DFT results

Crystal; Space group; Case; Theory; Remark; Result; experimental value
delafossite copper indium oxide; #166; -3% uniaxial strain along [0001], other dimensions held; PET-OMat-S+D3(BJ) (machine-learned potential); -; lowest zone-center optical phonon frequency (negative if imaginary) 129.9 cm⁻¹; -
Cu2ZrBi2; #164; -; PBEsol; -; density of states N(E) averaged over approximately EF ± 0.2 eV 0.418 states/eV per atom; -
germanium (Ge); -; -; r2SCAN; doubtful: it includes the strain energy of another functional's geometry; relative energy ΔE vs. the lonsdaleite-type polymorph -17.22 meV atom⁻¹; -
tetragonal PTO; -; +2.4% biaxial strain in the (001) plane, other dimensions held; mBJ; -; calculated min. direct gap 2.730 eV; -
CaMn4O8; #166; -; WC; -; net magnetization 0.77 μB/atom; -
ordered W0.5Mo0.5; #146; -2.4% biaxial strain in the (10-10) plane; EAM (force field); -; mean atomic volume 16.1 Å³/atom; -
ordered InTe0.5Se0.25S0.25; #156; +1.5% biaxial strain in the (0001) plane; PBE+D3(BJ); -; "unit-cell parameter a 4.194 Å; lattice parameter c 16.62 Å; density ρ 5.413 g/cm3; mean nearest-neighbor separation 2.729 Å; shortest Se–X distance (X in the first shell) 2.693 Å; longest Se–X distance (X = first-shell neighbor) 2.693 Å"; -
Na2NbOsO6; #148; -; PBEsol; -; "density ρ 6.094 g/cm3; mean nearest-neighbor separation 2.047 Å; unit-cell parameter a 5.467 Å; lattice parameter c 13.43 Å; ⟨d⟩ from the Na site to its 3 NNs 2.515 Å"; -
SnSi5C6; #5; +0.8% biaxial strain in the (100) plane; GFN1-xTB (tight binding); -; mean atomic volume 11.7 Å³/atom; -
ordered In0.25Sc0.75N; #139; -; PBEsol; -; mean atomic volume 11.6 Å³/atom; -
TaVSi4; P2; +2% biaxial strain in the (100) plane, other dimensions held; LDA; doubtful; strain energy 16.51 meV atom⁻¹; -
ordered Zr0.5Ti0.5FeH; #38; -; r2SCAN; doubtful; "density of states N(E) averaged over approximately EF ± 0.2 eV 0.572 states/eV per atom; spin polarization P close to the Fermi level -39.70 %; max. atomic spin moment ms 1.819 Bohr magnetons"; -
cadmium chloride (CdCl2); -; freestanding sheet; PET-MAD-S 1.6 (machine-learned potential); -; lowest zone-center optical phonon frequency (negative if imaginary) 122.2 cm⁻¹; -
DyFe2Al10; #63; -; PBE; -; formation energy -0.35 eV per atom; -
ordered Ge0.375Si0.625; #38; -2.4% uniaxial strain along [010], other dimensions held; PBEsol; -; calculated energy gap 0.15 eV; -
Nb3Mo5N8; #8; +0.8% uniaxial strain along [100]; PET-MAD-S 1.6 (machine-learned potential); -; mean atomic volume 10.4 Å³/atom; -
Cr3Ni9O16; #115; -; PBE+U; -; net magnetization 0.23 μB/atom; -
Ga2AlP2As; #156; -; PET-OMAD-S (machine-learned potential); -; formation energy -0.41 eV per atom; -
Au2CuInSn4; #31; at 1 GPa; PET-MAD-S 1.6 (machine-learned potential); -; mean atomic volume 22.9 Å³/atom; -
Al7As3Sb4; #8; -; PET-OMAD-S (machine-learned potential); without LO-TO splitting; highest phonon wavenumber at q = 0 (without LO–TO splitting) 345 cm⁻¹; -
SrFe2B2O6; I4/mcm; -; r2SCAN; -; net magnetization 0.00 μB/atom; -
In4AlAs5; Cm; -; PET-OMAD-S (machine-learned potential); -; "polycrystalline shear modulus in the Voigt-Reuss-Hill approximation 25.84 GPa; polycrystalline Young's modulus (Hill) 66.98 GPa"; -
NiFe; #187; -; PBE; -; net magnetization 1.62 μB/atom; NiFe (alloy, Fm-3m): saturation moment per atom = 1.64 μB (magnetic induction)
CuBiS3; C2/m; at 6 GPa; PET-OMAD-S (machine-learned potential); -; mean atomic volume 18.9 Å³/atom; -
L12 MnZn3; Pm-3m; -; PET-OMat-S (machine-learned potential); not the ground state; relative energy vs. the P63/mmc polymorph -28.23 meV atom⁻¹; -
lutetium niobate (LuNbO4); #115; -; r2SCAN; -; "density ρ 8.190 g/cm3; mean nearest-neighbor separation 2.071 Å; unit-cell parameter a 3.551 Å; lattice parameter c 5.337 Å; ⟨d⟩ from the Lu site to its 4 NNs 2.138 Å"; -
WC-type MoN; P-6m2; -; PBEsol; -; "density of states N(E) averaged over approximately EF ± 0.2 eV 0.554 states/eV per atom; ⟨vF⟩ 6.189 10⁵ m/s"; -
W2Se3Te; Cm; -; rVV10; -; total energy with respect to the Imm2 configuration with 36% unlike-atom pairs -1.636 meV atom⁻¹; -
ZnCuTe2; P4/mmm; -; MACE-MPA-0 (machine-learned potential); -; "elastic stiffness constant C44 16.76 GPa; frequency of the highest optical mode at Γ in the computed cell 133.7 cm⁻¹; polycrystalline Poisson's ratio ν (Hill average) 0.322; isotropic aggregate VP 3.424 km s⁻¹; aggregate shear-wave velocity VS 1.755 km s⁻¹; Debye temperature (elastic) 208.2 K"; -
CdI2-type cobalt bromide; -; spins alternating (10-10) planes; rev-vdW-DF2; -; "max. atomic spin moment ms 2.247 Bohr magnetons; E − E(FM start) -5.25 meV per Co atom"; CoBr2 (P-3m1): ordered moment = 2.8 μB (for Co, neutron diffraction)
In2NiSn; #225; -; r2SCAN; -; "density of states N(E) averaged over approximately EF ± 0.2 eV 0.486 states/eV per atom; ⟨vF⟩ 5.986 10⁵ m/s"; -
Cd2AsBr; #156; -; PBEsol+D3(BJ); -; lowest zone-center optical phonon frequency (negative if imaginary) 28.80 cm⁻¹; -